With CHGNet 0.3.0 (machine-learned potential), we obtain for Fe2InO (I41/amd) (remark: not the ground state; without LO-TO splitting) a highest zone-center phonon frequency of 647 cm⁻¹.

With TASK, we obtain for rhombohedral Ba₂LaRuO₆ (R3̄) (uniaxial strain ε = +0.8% along [11̄00]) a largest spin moment on one atom of 2.176 μB. When unstrained Ba2LaRuO6 (P-1) is measured, the ordered moment is 1.96 μB (powder, for Ru, neutron diffraction).

With r2SCAN+D4, we obtain for C<sub>6</sub>H<sub>13</sub>ClN<sub>2</sub> (Cmc2<sub>1</sub>, no. 36) (at 1 GPa) a volume of 8 Å³ per atom. Experiment gives C6H13ClN2 (Cmc21) at ambient pressure a volume of 8.37 Å³/atom (120 K, diffraction).

Calculations on AgGeSeF (P4/nmm, no. 129) with PET-MAD-S 1.6 (machine-learned potential) yield a formation energy of -0.7 eV per atom.

Calculations on MgGeS<sub>3</sub> (Pnma, no. 62) with GGA-PBEsol yield a calculated smallest direct gap of 0.489 eV.

With GGA-PBEsol, we obtain for VPt<sub>4</sub>Ge<sub>3</sub> (I4/mmm, no. 139) (with the lattice vectors of VRu<sub>4</sub>Ge<sub>3</sub>) a density of states within about 0.2 eV of the Fermi level of 0.673 states/eV per atom, a spin polarisation near the Fermi level of 48.49 %, a largest spin moment on one atom of 1.487 μB, a magnetocrystalline anisotropy per volume (positive for an easy axis) of 0.392 MJ/m³ and an orbital moment of the most magnetic element of 0.040 μB.

With MS2, we obtain for Co6TiSi4 (P-6m2) (at 8 GPa) a density of states within about 0.4 eV of the Fermi level of 0.642 states/eV per atom.

With CAM-B3LYP, we obtain for Sr2CoNbO6 (Fm-3m) a calculated smallest direct gap of 6.866 eV.

Calculations on La<sub>2</sub>CoNiCu<sub>2</sub>Si<sub>4</sub> (P4mm, no. 99) ((110)-plane biaxial strain: -1.5%) with GGA-PBEsol yield a reflectance at 589 nm of 48.12 %, a refractive index at 589 nm of 2.552, an extinction coefficient at 589 nm of 2.657, a refractive index at 193 nm of 1.843 and an extinction coefficient at 193 nm of 2.171.

With r2SCAN-L, we obtain for fcc Rh a density of states within about 0.2 eV of the Fermi level of 1.395 states/eV per atom and a mean Fermi velocity of 5.792 10⁵ m/s.

Calculations on MgSc3O (Pm-3m) with r²SCAN yield a volume of 18 Å³ per atom.

Calculations on TiRuAl<sub>2</sub> (F-43m, no. 216) with r²SCAN yield a volume of 14 Å³ per atom.

Calculations on LaCr<sub>7</sub>O<sub>12</sub> (Im-3, no. 204) with HSE yield a net magnetic moment of 1.1 μB per atom.

With GFN1-xTB (tight binding), we obtain for ZrNb3Se8 (R-3m) (+2.4% biaxial strain in the (0001) plane, other dimensions held) (remark: doubtful: it relaxed to a cell whose proportions differ from the given one's by over 8%) a density of states within about 0.4 eV of the Fermi level of 1.165 states/eV per atom, an energy relative to the unstrained cell of 6.537 meV/atom and a mean in-plane stress, positive in tension of 1.789 GPa.

With LDA, we obtain for calcite-type FeBO<sub>3</sub> ([0001] axis strained by +2%, remaining dimensions unchanged) a largest spin moment on one atom of 4.025 μB. As measured, unstrained FeBO3 (R-3c) has an ordered moment of 4.7 μB (for Fe, 77 K).

Calculations on SiO<sub>2</sub> (Ia-3d, no. 230) ((111)-plane biaxial strain: -1.5%) with PET-OMAD-S (machine-learned potential) yield a volume of 17 Å³ per atom. As measured, unstrained SiO2 (P3221) has a volume of 12.55 Å³/atom (diffraction).